orthorhombic CoFeSc2GaO7 in Pmma by r2SCAN+U → net magnetic moment 0.00 μB/atom
hexagonal TiCrPt6 in P63/mmc by r2SCAN meta-GGA → density 17.62 g/cm³, energy above competing phases 27 meV/atom, cohesive energy 5.90 eV/atom, states at Fermi level 1.00 per eV per atom
monoclinic MnCuZnP2 in P21/c by r2SCAN+rVV10 → volume 13.5 Å³/atom
Cr3Al2Ge in P-3m1, (10-10) surface by r2SCAN meta-GGA → surface energy 1.28 J/m2
Nb6VGe in Pm-3, (201) surface by r2SCAN meta-GGA → surface energy 2.37 J/m2
monoclinic MnFeHfN3 in C2/m by r2SCAN meta-GGA → largest atomic moment 2.94 μB, magnetisation 0.00 T
SrYGaTe4 in P-31m by r2SCAN meta-GGA → volume 37.7 Å³/atom
tetragonal BaFe2As2 in I4/mmm, double counting: fixed, bands: r2scan, kelvin: 600 by r2SCAN+DMFT at 600 K with a fixed double counting, paramagnetic → paramagnet's gap by DMFT 0.0 eV, paramagnet's largest lasting local moment along one axis by DMFT 0.48 μB, largest instantaneous local moment along one axis by DMFT 1.85 μB; vs experiment: BaFe2As2 (phase not stated): band gap 0 eV (a metal, no gap)
orthorhombic TlMnO3 in Pnma by r2SCAN meta-GGA → density 9.06 g/cm³, energy above competing phases 108 meV/atom, cohesive energy 4.19 eV/atom, states at Fermi level 0.16 per eV per atom
CuGe2O5 in I4/mcm by r2SCAN meta-GGA → net magnetic moment 0.00 μB/atom
orthorhombic NbVS4 in Pmma by HSE06+D3 → volume 17.5 Å³/atom
tetragonal Cu2Co3O4 in I-42m by r2SCAN+U → volume 12.1 Å³/atom
tetragonal Li15PdTe8 in P42/mcm by r2SCAN meta-GGA → density 3.69 g/cm³, energy above competing phases 59 meV/atom, cohesive energy 3.00 eV/atom, states at Fermi level 0.12 per eV per atom
monoclinic ZnAlGeN3 in Cc by r2SCAN meta-GGA → density 5.18 g/cm³, energy above competing phases 5 meV/atom, cohesive energy 4.65 eV/atom
tetragonal LaMn2Au4 in I4/mmm by r2SCAN meta-GGA → net magnetic moment 0.00 μB/atom
orthorhombic CsBi in P212121, (001) slab by r2SCAN+rVV10 → surface energy 0.21 J/m2
monoclinic Sr2O2(O2) in C2/m by HSE06 hybrid DFT → computed band gap 0.61 eV
rhombohedral Zr6MnRu3Zn2O2 in R-3m, (10-11) slab by r2SCAN meta-GGA → surface energy 1.90 J/m2
orthorhombic ordered W0.5Mo0.5O3 in I212121 by HSE06 hybrid DFT → net magnetic moment 0.00 μB/atom
Cu(OH)Br in P-1 by r2SCAN+rVV10 → computed least direct gap 1.03 eV
CaLa2Po4 in P2/m by r2SCAN meta-GGA → net magnetic moment 0.00 μB/atom
trigonal Y6Co13Cu5 in P-3m1 by r2SCAN meta-GGA → formation energy -0.13 eV/atom
orthorhombic LuCuO3 in Cmc21 by r2SCAN+U → formation energy -2.25 eV/atom
monoclinic Fe5O7 in Cm by r2SCAN+U → gain of the lowest order found, collinear or not, over the try's own 0.0 meV per magnetic atom, gain of a non-collinear order with the crystal held 0.0 meV per magnetic atom, gain of a non-collinear order over the lowest collinear one 0.0 meV per magnetic atom, gain of a non-coplanar order over the lowest flat or collinear one 0.0 meV per magnetic atom, lead of the lowest order, collinear or not, over parallel spins 116 meV per magnetic atom, magnetisation with spins free to turn 0.40 T
tetragonal KMnCoGa2P in P4/nmm by r2SCAN meta-GGA → formation energy -0.29 eV/atom
orthorhombic IrCuSi2 in Pmn21 by r2SCAN meta-GGA → density 9.35 g/cm³, energy above competing phases 145 meV/atom, cohesive energy 5.41 eV/atom, states at Fermi level 0.33 per eV per atom
CrO2H in Cmc21 by the learned potential PET-OMATPES, at its own relaxed structure and not DFT's → volume in a learned potential, at its own relaxed structure 8.84 Å³ per atom, formation energy in a learned potential, at its own relaxed structures -1.959 eV per atom, energy above rivals in a learned potential, at its own relaxed structures 13 meV per atom; vs experiment: Cr2O3(H2O) (phase not stated): formation enthalpy -360 kcal/mol (298 K); CrO2H (Pmn21): volume 7.82 Å³/atom (diffraction)
trigonal Nb2SeO7 in P3 by the learned potential PET-MAD, at its own relaxed structure and not DFT's → volume in a learned potential, at its own relaxed structure 17.25 Å³ per atom, formation energy in a learned potential, at its own relaxed structures -2.132 eV per atom, energy above rivals in a learned potential, at its own relaxed structures 104 meV per atom
orthorhombic Y4TiSb5 in Pmma by r2SCAN+rVV10 → density 5.62 g/cm³, energy above competing phases 142 meV/atom, cohesive energy 4.72 eV/atom, states at Fermi level 0.12 per eV per atom
hexagonal ScCo6In4Ga2 in P6/mmm by DFT (PBEsol) → bulk modulus 144 GPa
MoCoPd3P5 in Pnma by r2SCAN+rVV10 → formation energy -0.40 eV/atom
BaIn2Ge2As2 in R-3m by r2SCAN meta-GGA → bulk modulus 52 GPa